Simulation summary

Task: estimate the HSE12 result for a (100) film of Ag5Al3 (about 9 Å thick ({103} on the underlying tetragonal axes), with Pd for the outermost Ag) (remark: doubtful).
Answer: near-Fermi-level density of states (DOS, window half-width ≈ 0.2 eV) 0.263 states/eV per atom

Task: estimate the PBEsol+DMFT result for the (001) surface of Ti4C2O (C2/m) (9.2 Å film).
Answer: maximum dynamically screened moment of a d shell in the paramagnetic state 0.228 μB, instantaneous d-shell moment (maximum over sites) 1.551 μB and mass enhancement m*/m 1.209

Task: estimate the r²SCAN result for a Sb substitutional on Hg (SbHg) (site 1 of 4) in monoclinic Zn₃Hg₄CdTe₈ (Cm, monoclinic) (1/12 substitution).
Answer: unit-cell edge length a 7.814 Å, length of lattice vector b 4.505 Å, cell length c 29.91 Å, average nearest-neighbor distance at the 4-coordinate dopant site 2.960 Å and volume change per atom 0.250 %

Q: What does optB88-vdW give for TaHf2S4TeSe (Cm)?
A: The formation energy is -1.29 eV per atom.

Q: What does r²SCAN give for orthorhombic Pd₄Cu₂TiY (Pmm2, orthorhombic)?
A: The crystal density is 9.216 g/cm3, the mean NN distance is 2.699 Å, the unit-cell edge length a is 4.505 Å, the length of lattice vector b is 5.701 Å, the cell length c is 4.838 Å and the average distance from Pd to its 12 nearest neighbors is 2.802 Å.

Q: What does r²SCAN give for a neutral Si antisite on the Bi site (SiBi) (site 2 of 2) in tetragonal La₈SiBi₅ (I-4, tetragonal) (28 atoms/cell)?
A: The near-Fermi-level density of states (DOS, window half-width ≈ 0.4 eV) is 0.869 states/eV per atom.

Task: estimate the HSE06+D3 result for monoclinic Sb₂AsSe₂ (C2/m, monoclinic).
Answer: calculated band gap 0.32 eV

Task: estimate the PET-OMAD-S (machine-learned potential) result for an Au substitutional on Ag (AuAg) (14-fold site) in tetragonal Ag₃PdLa₄ (P4/mmm, tetragonal) (1/12 substitution).
Answer: energy of substitution -1.07 eV

Q: What does HSE06 give for the (11-20) facet of trigonal Zn₃MgSSe₃ (P3m1, trigonal) (4.0 Å slab)?
A: The electron affinity χ is 2.94 eV.

Task: estimate the HSE06 result for a (001)-cut slab of MgNaRbO₂ (~9 Å thick, indexed on the ordered crystal's axes, outermost Rb replaced by Cs).
Answer: electron affinity χ 1.17 eV

Q: What does HSE06 give for a (001)-cut slab of Ni₅GeAs₂ (~11 Å thick, indexed on the ordered crystal's axes, outermost As replaced by Sb)?
A: The calculated band gap is 0.00 eV.

Q: What does PBEsol give for the (110) surface of CaLaAuZn (F-43m) (5.2 Å film)?
A: The near-Fermi-level density of states (DOS, window half-width ≈ 0.2 eV) is 0.956 states/eV per atom.

Q: What does r²SCAN give for a Ge substitutional on N (GeN) in monoclinic La₄N₂Se₃ (C2/c, monoclinic) (Ge doping level: 25%)?
A: The unit-cell edge length a is 13.25 Å, the length of lattice vector b is 11.19 Å, the cell length c is 6.624 Å, the average nearest-neighbor distance at the 4-coordinate dopant site is 2.890 Å and the volume change per atom is 6.549 %.

Q: What does PBEsol give for a neutral Fe antisite on the Sb site (FeSb) in tetragonal PtFeHf₂Sb₂ (I-42d, tetragonal) (24-atom cell, chemical potentials of the pure elements) (remark: doubtful)?
A: The formation enthalpy is 3.37 eV.

Task: estimate the r2SCAN+SOC result for tetragonal PdBe₁₂ (I4/mmm, tetragonal).
Answer: near-Fermi-level density of states (DOS, window half-width ≈ 0.4 eV) 0.151 states/eV per atom

Q: What does HSE06 give for the (110) facet of cubic MnCrV₂ (Fm-3m, cubic) (8.1 Å slab)?
A: The calculated band gap is 0.00 eV.

Q: What does PBE0 give for the neutral Au self-interstitial (Auᵢ) in tetragonal MnAuCs₂Br₆ (I4/mmm, tetragonal) (30 atoms/cell)?
A: The calculated width of the largest electronic gap close to EF is 1.613 eV, the calculated occupied-unoccupied gap is 0.000 eV, the total spin moment ms of the cell is 13 μB and the largest atomic spin magnetic moment is 4.444 μB.

Q: What does WC give for a Ti substitutional on vanadium (Ti_{V}) in sulvanite-type VCu₃Te₄ (P-43m, cubic) (1/4 substitution) (remark: doubtful: it includes the strain energy of another functional's geometry)?
A: The energy of substitution is -0.89 eV.

Q: What does HISS+SOC give for the (010) facet of orthorhombic ordered CdS₀.₅Te₀.₅ (Pmc2₁, orthorhombic) (15.0 Å slab)?
A: The calculated lowest direct bandgap is 1.765 eV.

Q: What does HSE06 give for hexagonal Co₃Mn (P-6m2, hexagonal)?
A: The total magnetic moment per atom is 2.20 μB/atom.
Experiment gives Co0.75Mn0.25 (alloy, Fm-3m) a saturation moment per atom of 0.5 μB (magnetisation).

Task: estimate the PBEsol result for Pt substituting for Ni in Sc2Ni2O7 (Fd-3m) (1 in 8).
Answer: energy of substitution 0.55 eV

Task: estimate the r²SCAN result for a neutral vacant S site (VS) (site 1 of 3) in monoclinic Y₆BS₅ (C2/m, monoclinic) (36 atoms/cell).
Answer: near-Fermi-level density of states (DOS, window half-width ≈ 0.4 eV) 0.321 states/eV per atom

Task: estimate the LDA result for a neutral vacant Ir site (Va_{Ir}) (site 1 of 3) in monoclinic Ir₃Ru₃V₂ (Pm, monoclinic) (32 atoms/cell).
Answer: near-Fermi-level density of states (DOS, window half-width ≈ 0.4 eV) 0.962 states/eV per atom

Task: estimate the HSE06 result for a neutral Zn antisite on the Mg site (ZnMg) in tetragonal ZnCdMgO₃ (P-4m2, tetragonal) (48-atom cell, chemical potentials of the pure elements).
Answer: formation enthalpy 2.32 eV

Q: What does PET-OMat-S (machine-learned potential) give for trigonal Zn₂HgTe₃ (P3m1, trigonal)?
A: The lowest q = 0 optical phonon frequency ν_opt (minus sign if imaginary) is 25.61 cm^-1.

Q: What does LDA give for CsCuO (I4/mmm)?
A: The mean atomic volume is 22.8 Å³ per atom.
Experiment gives CsCuO (Ama2) a volume of 25.60 Å³/atom (diffraction).

Task: estimate the revTPSS result for the (001) facet of tetragonal Al₂Ru (I4/mmm, tetragonal) (8.4 Å slab).
Answer: surface energy γ 1.94 J m-2

Q: What does PET-OMat-S (machine-learned potential) give for rhombohedral ordered MgSe₀.₅Te₀.₅ (R3m, rhombohedral)?
A: The formation energy is -1.04 eV per atom.

Task: estimate the PBEsol0 result for rhombohedral PbBiLaSnO₆ (R3, rhombohedral) (remark: doubtful: it includes the strain energy of another functional's geometry).
Answer: excess enthalpy over a mechanical mixture of R3 SnBi₂PbO₆ and R3 SnLa₂PbO₆ 19.74 meV/atom

Q: What does r²SCAN give for a Ni substitutional on Fe (NiFe) in monoclinic H₂FePO₅ (C2/c, monoclinic) (1/4 substitution) (remark: not the ground state; doubtful: the cell isn't fully relaxed)?
A: The total spin moment ms of the cell is 16 μB and the largest atomic spin magnetic moment is 4.068 μB.

Q: What does r²SCAN give for the (11-20) surface of CrRu3 (P-6m2) (8.0 Å film)?
A: The surface energy γ is 3.10 J m-2.

Q: What does PET-OMat-S (machine-learned potential) give for monoclinic InCu₂Se₂S (Cc, monoclinic)?
A: The formation energy is -0.36 eV per atom.